- GdBi2O4Cl in P4/mmm: PBEsol maximum site-projected spin moment 6.775 μ_B
- CrGeO4 (110) surface in I41md, 6.6 Å thick layer: HSEsol maximum site-projected spin moment 1.990 μ_B
- Cs2CuMnCl6 (100) surface in I4/mmm, 14.4 Å thick layer: PBEsol maximum site-projected spin moment 3.858 μ_B
- CrZnSF5 in P1, Al substituting for Zn (4-fold site), 1 in 4: rMS-RPBEl maximum site-projected spin moment 2.867 μ_B
- wolframite-type NiMoO4 in P2/c, (001) surface, 9.7 Å film: LDA (remark: not the ground state) maximum site-projected spin moment 1.481 μ_B
- CaV3O8 (110) surface in C2/m, 14.0 Å thick layer: LDA+U maximum site-projected spin moment 0.979 μ_B
- MoGe2O6 in C2/c: HSE06 maximum site-projected spin moment 1.219 μ_B
- ilmenite NiTiO3: vdW-DF-cx (remark: not the ground state) maximum site-projected spin moment 1.529 μ_B [experimental value: ordered moment 2.25 μB (powder, for Ni, neutron diffraction)]
- BaInVF6 in P3m1: r2SCAN+D3(BJ) maximum site-projected spin moment 1.633 μ_B
- melilite-type Ba2CuGe2O7 (100) surface, 4.2 Å thick layer: HISS maximum site-projected spin moment 0.751 μ_B
- Hf2VS4Te2 in C2/m: PBEsol+SOC maximum site-projected spin moment 1.459 μ_B, largest absolute orbital contribution to an atom's magnetic moment 0.035 μ_B
- Li2MnSnSe4 in I-4: r2SCAN+rVV10 maximum site-projected spin moment 4.412 μ_B
- LiH2N, neutral H vacancy defect in a sheet, 48-site supercell: HSEsol (remark: doubtful: the result may have an error that comes from the set-up or the analysis) maximum site-projected spin moment 0.597 μ_B
- Ba2MgIrO6 in Fm-3m, Sr on the Mg site, 1 of 4 replaced: HSE06 (remark: not the ground state) maximum site-projected spin moment 1.651 μ_B
- Cu2Ge3O8 (100) surface in C2/m, 9.6 Å thick layer: HLE16 (remark: not the ground state) maximum site-projected spin moment 0.495 μ_B
- Ni2PtF8, thin film exposing the (001) face, around 8 Å in thickness, indices relative to the ordered structure's axes: HISS (remark: not the ground state) maximum site-projected spin moment 1.792 μ_B